DFT results

Task: estimate the DFT-PBEsol result for a (010)-oriented Ge₂STe surface (space group Cm, No. 8) (t_film = 9.9 Å).
Answer: ionization potential (IP) 4.71 eV

Q: What does PW91 give for a (001)-oriented rock salt ZnO surface (space group Fm-3m, No. 225) (t_film = 10.7 Å)?
A: The ionization potential (IP) is 5.14 eV.
In experiments on ZnO (P63mc), the ionisation energy is 7.4 eV.

Q: What does DFT (r2SCAN) give for the (0001) surface of alpha-quartz GeO2 (space group P3121) (9.6 Å film)?
A: The ionization potential (IP) is 8.71 eV.

Q: What does DFT-PBEsol give for a (11-20)-oriented InBPAs surface (space group P3m1, No. 156) (t_film = 3.7 Å)?
A: The ionization potential (IP) is 5.39 eV.

Task: estimate the DFT-PBE result for a (11-20)-oriented CuInO₂ surface (space group R3m, No. 160) (t_film = 7.0 Å).
Answer: ionization potential (IP) 4.61 eV

Q: What does optB88-vdW give for a (11-20)-oriented B₂NP surface (space group R3m, No. 160) (t_film = 7.3 Å)?
A: The ionization potential (IP) is 5.25 eV.

Task: estimate the DFT-PBE result for a (010)-oriented Sc₂TiSiO₇ surface (space group Cm, No. 8) (t_film = 8.7 Å).
Answer: ionization potential (IP) 6.36 eV

Q: What does DFT (LDA) give for a (010)-oriented NaLiS₂ surface (space group C2/m, No. 12) (t_film = 4.6 Å)?
A: The ionization potential (IP) is 5.23 eV.

Task: estimate the DFT (LDA) result for a free-standing 2D crystal of SnSb₂Se₂Te₂ (space group R3m, No. 160) (2 monolayers) (remark: doubtful).
Answer: ionization potential (IP) 5.26 eV

Q: What does r2SCAN+rVV10 give for a sheet of Mo2Te3S (space group Cm) (2 layers) (remark: doubtful)?
A: The ionization potential (IP) is 5.42 eV.

Q: What does WC give for a free-standing 2D crystal of Sn₂S₃Se?
A: The ionization potential (IP) is 6.29 eV.

Task: estimate the HSE03 result for an arsenic-for-sulfur substitution in a sheet of GaS (in-plane strain ε_xx = ε_yy = +1.2%, 12.5% As) (remark: doubtful).
Answer: ionization potential (IP) 6.31 eV

Task: estimate the DFT-PBE result for a (010) surface slab of V₂O₅ (approximately 12 Å thick).
Answer: ionization potential (IP) 6.55 eV

Task: estimate the optB88-vdW result for a free-standing 2D crystal of PbSe (space group Cmcm, No. 63) (2 monolayers).
Answer: ionization potential (IP) 4.71 eV

Q: What does PBE+D3 give for the (11-20) surface of MgGeN2 (space group P3m1) (4.8 Å film)?
A: The ionization potential (IP) is 5.21 eV.

Q: What does DFT (r2SCAN) give for a (11-20)-oriented BeCdHgSe₃ surface (space group P3m1, No. 156) (t_film = 6.1 Å)?
A: The ionization potential (IP) is 5.94 eV.

Task: estimate the HSE06@PBE result for a (110)-oriented thortveitite-type Mg₂As₂O₇ surface (space group C2/m, No. 12) (t_film = 5.2 Å).
Answer: ionization potential (IP) 9.06 eV

Q: What does DFT (LDA) give for a (110)-oriented tetragonal rutile SnO₂ surface (t_film = 10.1 Å)?
A: The ionization potential (IP) is 7.50 eV.
Experiment gives SnO2 (rutile, P42/mnm) an ionisation energy of 8.5 eV.

Task: estimate the PBE+rVV10L result for a (0001)-oriented rhombohedral In₂O₃ surface (t_film = 7.4 Å).
Answer: ionization potential (IP) 6.62 eV
Measurements on In2O3 (Ia-3) find an ionisation energy of 8.15 eV.

Task: estimate the DFT-PBEsol result for a (10-11)-oriented hexagonal La₂O₂S surface (space group P-3m1, No. 164) (t_film = 6.2 Å).
Answer: ionization potential (IP) 4.86 eV

Q: What does PBE+D4 give for a (11-20)-oriented GaAlNP surface (space group R3m, No. 160) (t_film = 8.7 Å)?
A: The ionization potential (IP) is 4.66 eV.

Q: What does DFT (r2SCAN) give for a (111)-oriented antifluorite K₂S surface (t_film = 8.5 Å)?
A: The ionization potential (IP) is 3.33 eV.

Task: estimate the WC result for a neutral Zn vacancy in a sheet of ZnGeCl6 (32-atom cell).
Answer: ionization potential (IP) 7.42 eV

Task: estimate the DFT-PBEsol result for a free-standing 2D crystal of SnGeS₂ (space group Pmc2₁, No. 26) (4 monolayers) (remark: doubtful).
Answer: ionization potential (IP) 5.06 eV

Task: estimate the PBE+D3(BJ) result for a free-standing 2D crystal of HfSnS₄ (space group C2/m, No. 12) (2 monolayers).
Answer: ionization potential (IP) 6.53 eV

Task: estimate the PBEsol+D3(BJ) result for a sheet of skippenite (Bi2Se2Te) (space group R-3m) (2 layers).
Answer: ionization potential (IP) 5.34 eV

Q: What does hybrid DFT (HSE06) give for a sheet of Ge4SSe3?
A: The ionization potential (IP) is 4.44 eV.

Q: What does DFT-PBEsol give for a (100)-oriented BaLiTeF surface (space group P4/nmm, No. 129) (t_film = 8.9 Å)?
A: The ionization potential (IP) is 3.92 eV.

Task: estimate the hybrid DFT (HSE06) result for a (100)-oriented In₂AlP₂As surface (space group Imm2, No. 44) (t_film = 8.3 Å).
Answer: ionization potential (IP) 5.78 eV

Task: estimate the rSCAN result for a sheet of GeSb2Se2Te2 (space group R3m) (1 layer) (remark: doubtful).
Answer: ionization potential (IP) 5.95 eV

Q: What does DFT (LDA) give for a sheet of 2H-MoTe2 (space group P63/mmc) (3 layers)?
A: The ionization potential (IP) is 5.03 eV.
Measurements on MoTe2 (P63/mmc) find an ionisation energy of 4.9 eV ((0001) face, photoemission).

Q: What does DFT-PBE give for a free-standing 2D crystal of BiSb₃Se₆?
A: The ionization potential (IP) is 5.46 eV.